Simulation summary

Q: What does DFT-r2SCAN give for hexagonal Sc5Si3 (No. 193)?
A: The bulk modulus B0 is 92 GPa.

Q: What does r2SCAN+rVV10 give for orthorhombic Ga3Hf6Ge6SiTe2 (No. 44)?
A: The equilibrium crystal shape (ECS) elongation is 1.03, the flatness of the Wulff polyhedron is 5.74, the largest {hkl} Wulff area fraction is 75 %, the weighted surface energy of the Wulff shape is 0.59 J/m^2, the formation energy of a 5-nanometer particle is -0.464 eV per atom and the sphericity (Wulff construction) is 0.58.

Q: What does RPA, on RPBE's structures give for the (100) facet of orthorhombic Ni3CoGe4 (No. 31) (sites: 2)?
A: The adsorption energy of CO in the random phase approximation is -1.26 eV.

Q: What does DFT-r2SCAN give for tetragonal Co2Mg3F12 (No. 113)?
A: The bulk modulus B0 is 76 GPa.

Task: estimate the DFT-HSE06 result for tetragonal ordered Mg0.8Zn0.2O (No. 139).
Answer: volume per atom 9 A^3/atom

Task: estimate the DFT-r2SCAN result for FeZn (P4/nmm).
Answer: largest atomic magnetic moment 2.75 Bohr magnetons, saturation magnetisation μ_0M_s 0.00 T, magnitude of the spin polarization at the Fermi level 0.00 % and min(E_non-FM) − EFM -55 meV per magnetic atom

Task: estimate the DFT-HSE06 result for LuCuO2 (R-3m).
Answer: net spin moment 0.0 Bohr magnetons per atom

Q: What does r2SCAN+rVV10 give for tetragonal Zn2HgMg2Se5 (No. 119)?
A: The E_f is -0.9 eV per atom.

Q: What does DFT-r2SCAN give for triclinic Cd11GdAsO8S3 (No. 1)?
A: The E_f is -1.1 eV per atom.

Task: estimate the G0W0@r2SCAN result for orthorhombic BiO4N (No. 54).
Answer: theoretical Eg (G0W0) 4.88 eV

Task: estimate the DFT-r2SCAN result for La10Mg4Sn5O30 (P-1) (remark: the magnetic order is undecided).
Answer: net spin moment 0.0 Bohr magnetons per atom

Task: estimate the DFT-r2SCAN result for wurtzite-derived Mg2PN3.
Answer: volume per atom 11 A^3/atom
As measured, it has a volume of 10.87 Å³/atom (diffraction).

Q: What does PET-MAD give for the (001) facet of orthorhombic VTiNaO4 (No. 62)?
A: The MLIP molecular adsorption energy of NH3 (MLIP-relaxed structures) is -0.70 eV.

Task: estimate the DFT-r2SCAN result for Ni5Pt6 (R-3m).
Answer: volume per atom 14 A^3/atom

Task: estimate the DFT-PBEsol result for tetragonal In2Hf7Y2Ca3Te5 (No. 139).
Answer: volume per atom 25 A^3/atom

Q: What does DFT-r2SCAN give for orthorhombic W2UAg2O10 (No. 62)?
A: The E_f is -2.2 eV per atom.

Q: What does DFT-r2SCAN give for tetragonal ZnIrOsTa (No. 131)?
A: The net spin moment is 0.0 Bohr magnetons per atom.

Q: What does r2SCAN+U give for triclinic W12CuY11O48 (No. 1)?
A: The volume per atom is 13 A^3/atom.

Q: What does DFT-HSE06 give for rhombohedral Nb3ScBa3O12 (No. 166)?
A: The volume per atom is 14 A^3/atom.

Task: estimate the r2SCAN+rVV10 result for trigonal Zn2Ir2Ni6Sr5NaSi2 (No. 164).
Answer: volume per atom 23 A^3/atom

Task: estimate the r2SCAN+D4 result for trigonal Bi2Se (No. 164).
Answer: volume per atom 32 A^3/atom

Q: What does DFT-r2SCAN give for tetragonal Al4W24BaB24As2 (No. 111)?
A: The E_surf for the lowest-energy termination of the most easily formed face is 0.58 J/m^2.

Q: What does DFT-r2SCAN give for tetragonal Ga2Mo2TaB4 (No. 131)?
A: The bulk modulus B0 is 250 GPa.

Q: What does DFT-r2SCAN give for monoclinic V2Ti3N6 (No. 11)?
A: The net spin moment is 0.0 Bohr magnetons per atom.